Computed values

With PBEsol, we obtain for MnCoTe (F-43m) a volume per atom of 16 Å³ per atom.

With Stillinger-Weber (force field), we obtain for Hg₂Zn₂S₃Se (Pm) a volume per atom of 23 Å³ per atom.

With r²SCAN, we obtain for the Hf-Ga compound Hf₅Ga₃ (P6₃/mcm) a DOS near EF (about ±0.4 eV) of 0.624 states/eV per atom.

With GW (G₀W₀@PBE), we obtain for AlAs (F-43m) (on the lattice of AlP) a computed smallest valence-to-conduction band gap at the same k-point of 4.102 eV. Experimentally, unstrained AlAs (cubic, F-43m) has a smallest direct gap of 2.95 eV.

Calculations on the Co-Ag-Cu compound CoAgCu₂ (Pmm2) (uniaxial strain ε = +0.8% along [001]) with PBEsol yield a DOS near EF (about ±0.2 eV) of 0.879 states/eV per atom, a ⟨vF⟩ of 2.956 10⁵ m/s, a spin polarization around the Fermi energy of -62.18 %, a maximum atom-resolved spin moment of 1.616 Bohr magnetons and a total energy per atom referenced to zero strain of 0.172 meV atom⁻¹.

Calculations on Ta2RuCo (P4/mmm) with PBEsol (remark: not the ground state) yield a DOS near EF (about ±0.2 eV) of 1.099 states/eV per atom, a ⟨vF⟩ of 2.811 10⁵ m/s, a spin polarization around the Fermi energy of -10.84 % and a maximum atom-resolved spin moment of 1.043 Bohr magnetons.

With PBEsol, we obtain for Cd₂ZnSSe₂ (Cm) ((100)-plane biaxial strain: -1%) a volume per atom of 25 Å³ per atom.

Calculations on the Mn-Pt compound Mn₃Pt (Pm3̄m) with PBEsol (remark: not the ground state) yield a DOS near EF (about ±0.2 eV) of 1.206 states/eV per atom, a ⟨vF⟩ of 3.544 10⁵ m/s, a spin polarization around the Fermi energy of 15.23 % and a maximum atom-resolved spin moment of 0.517 Bohr magnetons. When it is measured, the ordered moment is 3 μB (for Mn, 77 K, neutron powder diffraction).

Calculations on Ca₂Si (dicalcium silicide) (Pnma) (using the Sr₂Si cell parameters) with PBEsol yield a me* of 0.28 mₑ.

Calculations on In₂AlP₂Sb (I4mm) with PET-OMat-S (machine-learned potential) yield a bulk elastic modulus of 56 GPa.

With PBE, we obtain for FeSb₂ (iron diantimonide) (Pnnm) a volume per atom of 21 Å³ per atom. When it is measured, the volume is 20.94 Å³/atom (diffraction).

With LDA, we obtain for the Ti-Co compound TiCo (P6̄m2) a DOS near EF (about ±0.2 eV) of 1.341 states/eV per atom and a ⟨vF⟩ of 2.260 10⁵ m/s.

With r²SCAN, we obtain for GeSnCSe (R3m) (at 2 GPa) a DOS near EF (about ±0.2 eV) of 0.365 states/eV per atom and a ⟨vF⟩ of 7.843 10⁵ m/s.

With PET-OMat-S (machine-learned potential), we obtain for yttrium scandium indium nitride (YSc₂InN₄) (I4̄m2) a Hill-averaged shear modulus GH of 112.3 GPa, a Young's modulus (Voigt–Reuss–Hill average) of 275.0 GPa, a second-order elastic constant C11 of 293.5 GPa, a second-order elastic constant C12 of 96.52 GPa, a second-order elastic constant C13 of 104.6 GPa and a second-order elastic constant C33 of 298.0 GPa.

Calculations on Sc₄Se₃Te₃ (C2) with PET-OMAD-S (machine-learned potential) yield a volume per atom of 25 Å³ per atom.

With PBEsol, we obtain for scandium indium nitride (Sc₅InN₆) (P3̄m1) (remark: doubtful) a total (electronic + ionic) dielectric constant of 51.